First-principles data

compound  space group  system  method  result  measured
Hf2Re5WY  C2221  -  r²SCAN  ΔHf -0.31 eV atom⁻¹  -
Al3NiO16V4  P-1  -  r²SCAN+U  bulk modulus B 112 GPa  -
CdO2Tl2  P-3m1  -  DD-r²SCANH with spin-orbit coupling  DD-r²SCANH direct–fundamental gap difference Eg,dir − Eg 0.80 eV  -
Ir2Nd2O7  Imm2  (001) facet  r²SCAN  E_surf 1.44 J/m²  -
Ru2TaZn  Fm-3m  -  r²SCAN  shear elastic modulus 96 GPa; elastic modulus 255 GPa  -
CuK5Sb2  R-3m  -  r²SCAN+rVV10  ΔHf -0.48 eV atom⁻¹  -
MgCoGa4  Pmma  -  r²SCAN+rVV10  shear elastic modulus 48 GPa; elastic modulus 124 GPa  -
wurtzite CdS  -  (10-10) facet, atoms: as cut  r²SCAN+rVV10  semi-local DFT ionization potential (IP) 5.50 eV; CBM depth below vacuum (semi-local functional) 3.89 eV  CdS (P63mc): ionisation energy = 7.26 eV (photoemission), electron affinity = 432 kJ/mol (300 K)
Rh2PtGe3  Pnma  -  r²SCAN  shear elastic modulus 80 GPa; elastic modulus 207 GPa  -
Al4FeRu3  Im-3m  -  r²SCAN  root-mean-square Fermi speed ⟨v_F²⟩^(1/2) 4.69 10⁵ m/s; ħω_p,a 4.39 eV; ħω_p,b 4.39 eV; plasma frequency for light polarized along c 4.39 eV  -
B12O19Sr  Pmn21  compare: mixture  PBEsol against the same mixture relaxed again  formation energy with respect to competing phases (PBEsol) -11 meV/atom  -
AlGa2Mn3  Cmmm  (100) facet  r²SCAN  E_vac − EF 4.47 eV  -
V6O13  C2/m  (001) surface, slab: large  r²SCAN  ΔE_CO* (r2SCAN) -0.17 eV  -
BiO6Ru2  P-31m  -  r²SCAN  largest site-resolved magnetic moment 1.29 μ_B; magnetisation μ0M 0.00 T; energy gain of the FM state over the most stable alternative spin configuration -39 meV per magnetic atom  -
CsF3In  Fm-3m  -  r²SCAN  bulk modulus B 38 GPa  -
As2Cs2GaLi  P-4m2  -  HSE06+D3  calculated minimum direct energy gap 0.76 eV; calculated band gap with SOC 0.62 eV; ρ_calc 5.23 g/cm³; energy relative to competing phases 41 meV/atom  -
CaCuF3SSr  P4/nmm  -  r²SCAN  V/N 15.5 Å^3/atom  -
La11Se  P4/nmm  -  r²SCAN+rVV10  ΔHf -0.33 eV atom⁻¹  -
AsBeGaTe  I212121  (102) facet  r²SCAN  IP 5.31 eV  -
Gd12Al12O35  P1  -  r²SCAN  bulk modulus B 196 GPa  -
BNi2  I4/mcm  (211) facet, slab: large  BEEF-vdW, on RPBE's structures  adsorption energy ΔE_H calculated with the BEEF-vdW functional -0.38 eV  -
S3Sc2  Immm  nonmagnetic calculation  r²SCAN  ΔHf -2.18 eV atom⁻¹  S3Sc2 (Fddd): formation enthalpy = -2.4284 eV/atom (298 K)
PbGaF7  P21/c  -  r²SCAN+rVV10  V/N 12.3 Å^3/atom  -
AgLuS2  R-3m  -  HSE  calculated minimum direct energy gap 3.56 eV; ρ_calc 5.57 g/cm³  -